LaNiAs (P63/mmc): theory against experiment

Lattice constant c
- calculated, PBE: 16.34 Å
- experiment: 16.361 Å (X-ray diffraction)

Lattice constant a
- calculated, PBE: 4.186 Å
- experiment: 4.162 Å (X-ray diffraction)